Computed values

1. LaAuSn in P6_3mc, (0001) biaxial strain, ε = -1%: HSE mean atomic volume 26 A^3/atom
2. Pb5Se4Te in C2/m, -0.75% uniaxial strain along [001]: DFT-LDA mean atomic volume 28 A^3/atom
3. LiPtIn2 in Fm-3m: r²SCAN+rVV10 mean atomic volume 17 A^3/atom
4. ZrTa in P4/nmm: EAM (force field) mean atomic volume 20 A^3/atom
5. Ca2FeO2F2 in I4/mmm: HSE03 mean atomic volume 13 A^3/atom
6. Hf3PbO8 in Immm: GGA-PBEsol mean atomic volume 13 A^3/atom
7. RuNiAl2 in Fm-3m: optB88-vdW mean atomic volume 13 A^3/atom
8. InGa2B2Bi5 in R3m: GGA-PBEsol mean atomic volume 28 A^3/atom
9. SrRhSn in P4/nmm: HISS mean atomic volume 26 A^3/atom
10. Ca3AlGa2Si2NbO14 in C2: GGA-PBEsol mean atomic volume 12 A^3/atom
11. V2S in P4/nmm: DFT-LDA mean atomic volume 13 A^3/atom
12. TiNbGe2Si2 in C2: MS-B86bl mean atomic volume 15 A^3/atom
13. Hf2TiMoN4 in P2/m: HSE03 mean atomic volume 11 A^3/atom
14. LaCr2Si2C in P4/mmm, +1% uniaxial strain along [001]: DFT-LDA mean atomic volume 14 A^3/atom
15. NiPt5Fe2 in I4/mmm: MACE-MPA-0 (machine-learned potential) mean atomic volume 14 A^3/atom
16. In2Ga2Te5Se in Cm: rVV10 mean atomic volume 32 A^3/atom
17. AgNbO3 in P4mm: GGA-PBEsol mean atomic volume 12 A^3/atom; vs experimental value: AgNbO3 (Pbcm): volume 12.15 Å³/atom (292 K, diffraction)
18. TaNbCu2Si4 in P4mm: r²SCAN+SOC mean atomic volume 14 A^3/atom
19. CaLa2AgAl3Ge2 in Amm2: r²SCAN mean atomic volume 23 A^3/atom
20. Au2AgZn in P4/mmm: HSE mean atomic volume 17 A^3/atom
21. MgMoO4 in C2/c: r²SCAN mean atomic volume 11 A^3/atom; vs experimental value: MgMoO4 (C2/m): volume 13.23 Å³/atom (293 K, diffraction)
22. Hf2AlSi2 in Immm: r²SCAN+SOC mean atomic volume 17 A^3/atom
23. δ-Al3Ni2 in P-3m1, -3% uniaxial strain along [11-20]: r²SCAN mean atomic volume 13 A^3/atom
24. Al7P6Sb in R3m: r²SCAN mean atomic volume 22 A^3/atom
25. Ti2Sn in I4/mmm: r²SCAN+SOC mean atomic volume 18 A^3/atom; vs experimental value: Ti2Sn (P63/mmc): volume 17.81 Å³/atom (diffraction)
26. AgCoSe2 in C2/m: MACE-MPA-0+D3(BJ) (machine-learned potential) mean atomic volume 19 A^3/atom
27. MgAgAl4 in C2/m, (001) biaxial strain, ε = +1.6%: mBEEF mean atomic volume 17 A^3/atom
28. BeMgZn2Te4 in P-42m: r²SCAN mean atomic volume 28 A^3/atom
29. SrNiTeO6 in P312: SevenNet-0+D3(BJ) (machine-learned potential) mean atomic volume 13 A^3/atom
30. monoclinic HfO2 in P21/c, at 2 GPa: PET-OMAD-S (machine-learned potential) mean atomic volume 11 A^3/atom; vs experimental value: HfO2 (P21/c) at ambient pressure: volume 11.53 Å³/atom (diffraction)
31. TiAlO3 in R-3, (0001) biaxial strain, ε = +0.5%: GGA-PBEsol mean atomic volume 10 A^3/atom
32. Ag8CuNi in Cmmm, (001) biaxial strain, ε = +3%: PET-OMAD-S (machine-learned potential) mean atomic volume 16 A^3/atom